## ordered Hf$_{0.5}$Zr$_{0.5}$Ge$_{2}$SiO$_{8}$ (C2/m, #12)
SevenNet-l3i5 (machine-learned potential) results
Voigt–Reuss–Hill shear modulus: 124.8 GPa
VRH Young's modulus: 315.6 GPa
maximum zone-centre phonon frequency ω$_{max}$ of the modelled cell: 839.0 cm-1
excess enthalpy over a mechanical mixture of P2/m HfGe$_{2}$SiO$_{8}$ and P2/m ZrGe$_{2}$SiO$_{8}$: 0.491 meV per atom

## Al$_{4}$GeO$_{8}$ (C2/m, #12)
MACE-MPA-0+D3(BJ) (machine-learned potential) results
Voigt–Reuss–Hill shear modulus: 96.80 GPa
VRH Young's modulus: 244.5 GPa
ν$_{VRH}$: 0.263
longitudinal wave speed c$_{L}$ in a polycrystal: 8.746 km/s
polycrystalline transverse sound velocity: 4.960 km/s
Debye temperature from elastic constants: 761.7 K

## ordered Hf$_{0.75}$Zr$_{0.25}$GeSi (C222, #21)
PET-OMat-S (machine-learned potential) results
Voigt–Reuss–Hill shear modulus: 83.16 GPa
VRH Young's modulus: 203.4 GPa
maximum zone-centre phonon frequency ω$_{max}$ of the modelled cell: 321.8 cm-1
excess enthalpy over a mechanical mixture of F222 ZrGeSi and F222 HfGeSi: -1.333 meV per atom

## ilmenite-type zinc metastannate
DFT (PBE) results
Voigt–Reuss–Hill shear modulus: 34.21 GPa
VRH Young's modulus: 95.01 GPa
C$_{11}$: 264.9 GPa
C$_{12}$: 130.4 GPa
C$_{13}$: 81.94 GPa
C$_{33}$: 194.1 GPa

## β-tin nitride (P6$_{3}$/m, #176)
PET-MAD-S 1.6 (machine-learned potential) results
Voigt–Reuss–Hill shear modulus: 33.76 GPa
VRH Young's modulus: 92.27 GPa
C$_{11}$: 149.6 GPa
C$_{12}$: 104.6 GPa
C$_{13}$: 71.06 GPa
C$_{33}$: 256.9 GPa
observed: Sn3N4 (γ, spinel, Fd-3m): shear modulus = 64 GPa (nanoindentation)

## Ba$_{2}$SrSc$_{2}$S$_{6}$ (I4mm, #107)
PET-MAD-S 1.6 (machine-learned potential) results
Voigt–Reuss–Hill shear modulus: 23.39 GPa
VRH Young's modulus: 60.98 GPa
maximum zone-centre phonon frequency ω$_{max}$ of the modelled cell: 434.3 cm-1

## ordered Al$_{0.25}$In$_{0.75}$As (P$\bar{4}$3m, #215)
DFT (PBE) results
Voigt–Reuss–Hill shear modulus: 23.67 GPa
VRH Young's modulus: 60.53 GPa
excess enthalpy over a mechanical mixture of F$\bar{4}$3m InAs and F$\bar{4}$3m AlAs: 11.76 meV per atom
ν$_{VRH}$: 0.279

## cubic gallium arsenide
GFN1-xTB (tight binding) results
Voigt–Reuss–Hill shear modulus: 28.00 GPa
VRH Young's modulus: 72.10 GPa
C$_{11}$: 83.54 GPa
C$_{12}$: 43.05 GPa
C$_{44}$: 34.80 GPa
ν$_{VRH}$: 0.287
observed: shear modulus = 46.6 GPa, Young's modulus = 117 GPa, C11 = 118.77 GPa (zincblende, single crystal, 298 K, adiabatic), C12 = 56.6 GPa (298 K), C44 = 59.5 GPa (cubic), Poisson's ratio = 0.29 (sphalerite)

## Zr$_{4}$MnAl$_{7}$ (Amm2, #38)
MACE-MPA-0 (machine-learned potential) results
Voigt–Reuss–Hill shear modulus: 70.52 GPa
VRH Young's modulus: 175.9 GPa
maximum zone-centre phonon frequency ω$_{max}$ of the modelled cell: 394.1 cm-1
excess enthalpy over a mechanical mixture of P63/mmc ZrMn$_{2}$ and P63/mmc ZrAl$_{2}$: -18.28 meV per atom
ν$_{VRH}$: 0.247
longitudinal wave speed c$_{L}$ in a polycrystal: 6.595 km/s

## ordered Hf$_{0.5}$Zr$_{0.5}$Cl$_{4}$ (P2, #3)
PET-MAD-S 1.6+D3(BJ) (machine-learned potential) results
Voigt–Reuss–Hill shear modulus: 7.92 GPa
VRH Young's modulus: 19.58 GPa
maximum zone-centre phonon frequency ω$_{max}$ of the modelled cell: 395.6 cm-1
excess enthalpy over a mechanical mixture of P2/c HfCl$_{4}$ and P2/c ZrCl$_{4}$: -0.407 meV per atom

## InAl$_{2}$N$_{2}$P (P3m1, #156)
PET-MAD-S 1.6 (machine-learned potential) results
Voigt–Reuss–Hill shear modulus: 60.78 GPa
VRH Young's modulus: 156.7 GPa
C$_{11}$: 197.5 GPa
C$_{12}$: 69.90 GPa
C$_{13}$: 78.39 GPa
C$_{33}$: 280.1 GPa

## ordered LiTa$_{0.25}$Nb$_{0.75}$O$_{3}$ (R3, #146)
MACE-MPA-0 (machine-learned potential) results
Voigt–Reuss–Hill shear modulus: 56.60 GPa
VRH Young's modulus: 142.9 GPa
maximum zone-centre phonon frequency ω$_{max}$ of the modelled cell: 867.2 cm-1
excess enthalpy over a mechanical mixture of R3c LiTaO$_{3}$ and R3c LiNbO$_{3}$: -4.057 meV per atom
ν$_{VRH}$: 0.263
longitudinal wave speed c$_{L}$ in a polycrystal: 5.872 km/s